1. LiHP2O6 (R32): PBE+D3 ΔHf -1.5 eV per atom
2. Ta₃WMo₂ (Amm2), -2.25% uniaxial strain along [010]: DFT (PBEsol) volume 16 A^3/atom
3. WTaP2I2 (P-6m2): WC D(E) averaged from about 0.2 eV below to about 0.2 eV above EF 0.811 states/eV per atom
4. SnMoTe₄ (P2/m): MACE-MPA-0 (machine-learned potential) (remark: doubtful: it includes the strain energy of another functional's geometry) ΔHf -0.1 eV per atom
5. D022 NbPd₃: DFT-LDA volume 15 A^3/atom; vs experiment: volume 14.90 Å³/atom (diffraction)
6. PbSiPAs (R3m): DFT-LDA ΔHf 0.1 eV per atom
7. RuNiAl₂ (P4/mmm), +3% biaxial strain in the (001) plane: r2SCAN meta-GGA D(E) averaged from about 0.2 eV below to about 0.2 eV above EF 0.319 states/eV per atom, average vF 5.790 10⁵ m/s
8. ScBi₂FeO₆ (C2/m), on the lattice of RuBi2FeO6: DFT (PBEsol) total magnetic moment per atom 0.2 Bohr magnetons per atom
9. NbAlN₂ (P-3m1), +1.2% biaxial strain in the (0001) plane: DFT (PBE) (remark: doubtful) average vF 4.340 10⁵ m/s
10. cubic K3Bi (Fm-3m), +2% uniaxial strain along [110]: PBE0 theoretical smallest direct gap 1.337 eV
11. sinoite (Si₂N₂O), -2.4% biaxial strain in the (010) plane: DFT (PBEsol) (remark: without LO-TO splitting) highest Γ-point phonon frequency 1087 cm^-1
12. WAsBr, two-dimensional (2D) nanosheet, +0.5% biaxial strain in its plane: DFT (PBEsol) E_strain 0.517 meV atom⁻¹, average in-plane stress σ2D (+ tensile, − compressive) 0.603 N/m
13. Ge₃Si₃N₈ (Pm), +2.25% biaxial strain in the (001) plane, other dimensions held: revPBE CBM effective mass 0.39 m_0
14. Cs₂TlNiF₆ (Fm-3m): DFT (PBEsol) total magnetic moment per atom 0.1 Bohr magnetons per atom
15. MoPO₅ (P4/n): r2SCAN meta-GGA max. atomic spin moment ms 0.873 μB
16. 1T-TiTe₂: optB88-vdW ΔHf -0.7 eV per atom; vs experiment: formation enthalpy -50.9 kcal/mol
17. Ga₃AlAs₃Sb (Amm2): PET-OMAD-S+D3(BJ) (machine-learned potential) (remark: without LO-TO splitting) highest Γ-point phonon frequency 341 cm^-1
18. TiSi (Cmmm), +1% biaxial strain in the (010) plane: optB86b-vdW volume 15 A^3/atom
19. AlIn₂GaO₆ (R3): vdW-DF2 (remark: doubtful: it includes the strain energy of another functional's geometry) ΔHf -2.2 eV per atom
20. GeSnO₃ (Amm2), at 5 GPa: DFT (PBE) theoretical smallest direct gap 2.788 eV
21. Cd4Zn2S3Se3 (P3m1), -0.75% biaxial strain in the (0001) plane: Stillinger-Weber (force field) volume 24 A^3/atom
22. Cu: PET-OMat-S (machine-learned potential) highest Γ-point phonon frequency of the simulation cell 243.6 cm^-1
23. MgGaSe₂I (P2/m): DFT (PBEsol) average distance from the Ga site to its 4 nearest neighbors 2.507 Å
24. Mg₃CuO₄ (Pm-3m): r2SCAN meta-GGA lattice parameter a 4.192 Å, ρ 4.517 g/cm^3, mean NN distance 2.096 Å, smallest first-neighbour distance of copper 2.096 Å, distance from copper to the furthest atom in its first coordination sphere 2.096 Å
25. Ge₆O (P-31m), at 20 GPa: DFT (PBEsol) (remark: doubtful: the k-mesh, or the interpolation on it, may be too coarse) D(E) averaged from about 0.2 eV below to about 0.2 eV above EF 0.415 states/eV per atom
26. GeSi₂O₆ (C222), +2% biaxial strain in the (010) plane: r2SCAN meta-GGA theoretical Eg 5.2 eV
27. Pb₄SSeTe₂ (Pmm2), +1.6% biaxial strain in the (001) plane: HSE06 hybrid DFT (remark: doubtful: the step to a band edge, which was taken from another method's bands, may not hold here) theoretical smallest direct gap 1.063 eV
28. FeB (Pnma), -1% uniaxial strain along [001]: MACE-MPA-0 (machine-learned potential) volume 8 A^3/atom; vs experiment: unstrained FeB (Pnma): volume 8.23 Å³/atom (300 K, diffraction)
29. Sr₂YFe₃O₈ (P4/mmm): PBE+U volume 13 A^3/atom; vs experiment: volume 12.52 Å³/atom (diffraction)
30. In₅GaSb₆ (C2/m), +1.2% shear strain between [010] and [001]: r2SCAN meta-GGA (remark: doubtful) D(E) averaged from about 0.4 eV below to about 0.4 eV above EF 0.514 states/eV per atom
31. Nb₄AsP₃ (C2), +3% uniaxial strain along [010]: DFT (PBEsol) lattice parameter a 4.701 Å, length of lattice vector b 11.70 Å, unit cell dimension c 4.701 Å, ρ 6.931 g/cm^3, mean NN distance 2.535 Å, smallest first-neighbour distance of niobium 2.523 Å
32. Sb (Fm-3m): r2SCAN+rVV10 volume 27 A^3/atom; vs experiment: volume 24.49 Å³/atom (diffraction)